DFT results

Crystal & Space group & Case & Method & Remark & E_form [eV atom⁻¹] & experiment \\
\hline
K2PbSnGeTe4 & Cm & - & WC & doubtful: it includes the strain energy of another functional's geometry & -0.50 & - \\
C6H6O4 & P21, no. 4 & - & r2SCAN+D3(BJ) & doubtful: the cell isn't fully relaxed & -0.49 & - \\
magnesium gold phosphide (MgAuP) & P63/mmc, no. 194 & - & HSE06 & doubtful: it includes the strain energy of another functional's geometry & -0.29 & - \\
Ta6W5Co & Immm & - & HSE06 & - & -0.05 & - \\
lanthanum antimonide (La2Sb) & I4/mmm, no. 139 & - & r²SCAN & - & -1.08 & formation enthalpy -293.8 kJ/mol (300 K, direct-reaction isoperibol calorimetry) \\
Zn2PN3 & Cmce, no. 64 & - & LDA & doubtful: it includes the strain energy of another functional's geometry & -0.24 & - \\
TiZnIn & P63/mmc & - & r2SCAN+D3(BJ)-ATM & - & -0.18 & - \\
MoW2S4Se2 & P-3m1 & - & rev-vdW-DF2 & - & -0.58 & - \\
CoPt4Fe3 & I4/mmm & - & r²SCAN & not the ground state; doubtful: the cells may be in different spin or electronic states, so their differences needn't come from the stated change & -0.29 & - \\
ScB2N3 & P63/m & - & r2SCAN+rVV10 & - & -1.22 & - \\
terbium nickel carbide (TbNiC2) & Amm2, no. 38 & - & SevenNet-0 (machine-learned potential) & - & -0.40 & - \\
MgAgInSe2S & P1, no. 1 & P1 ordering, 56% unlike pairs & HSE06 & - & -0.84 & - \\
barium calcium tin oxide (Ba3CaSn2O8) & P-3m1, no. 164 & - & PBEsol & - & -2.33 & - \\
Hg2Cd2S3Te & Cm, no. 8 & - & vdW-DF-C09 & - & -0.43 & - \\
In2Ga2AlSb5 & C2221 & - & PET-OMat-S+D3(BJ) (machine-learned potential) & - & -0.05 & - \\
tantalum silver aluminum germanide (TaAg2Al2Ge) & I4/mmm, no. 139 & - & r²SCAN & - & 0.03 & - \\